Calculated properties

Formula  Space group  System  Functional  Remark  Calculated lowest direct bandgap [eV]  measured
Al4PAs2Sb  R3m  (11-20) surface, 8.1 Å film  HSEsol  -  1.837  -
GeSi2N4  P21/m, #11  (010)-oriented surface, 4.4 Å film  HSE06@PBE  -  2.023  -
MoTeSe  C2/m  -  GLLB-SC  -  1.529  -
wurtzite GaN  P63mc, #186  (10-10)-oriented surface, 5.5 Å film  HSE06@PBE  -  3.152  bulk GaN (wurtzite, P63mc): band gap = 3.5 eV (300 K)
ordered ZnS0.5Se0.5  Cm, #8  -  PBE0@PBE  -  3.540  -
wurtzite AlP  P63mc  (11-20) surface, 15.5 Å film  r2SCAN  -  2.237  bulk AlP (phase not stated): smallest direct gap = 3.62 eV (77 K)
ordered Hf0.5Zr0.5NCl  C2/m, #12  2D form, 1 layer  rev-vdW-DF2  -  2.336  -
Cs2FI  R-3m, #166  (11-20)-oriented surface, 9.6 Å film  LDA  -  3.251  -
ordered KCl0.5Br0.5  R-3m, #166  -  HSE06@PBE  -  5.777  -
ZrZnO3  R3c, #161  (11-20)-oriented surface, 10.6 Å film  LDA  -  3.211  -
CdCsBr3  P63/mmc, #194  -  LDA  -  2.653  optical gap = 4.1 eV (experimental value quoted from earlier work)
wurtzite Si0.5Ge0.5  P63mc, #186  (10-10)-oriented surface, 13.6 Å film, hydrogen-capped  HSE06@PBE  doubtful: the k-mesh, or the interpolation on it, may be too coarse  1.336  -
NbTaMgO6  P-421m, #113  (100)-oriented surface, 9.5 Å film  HSE06@PBE  -  4.841  -
orthorhombic GeSe  -  -  PBE0@PBE  -  1.974  smallest direct gap = 1.21 eV (orthorhombic layered, 300 K, photoreflectance)
Hg2MgSTe2  P3m1, #156  (11-20)-oriented surface, 6.7 Å film  HSE06  -  1.841  -
BiSrSbO6  P312, #149  (11-20)-oriented surface, 10.9 Å film  HSE06@PBE  -  2.767  -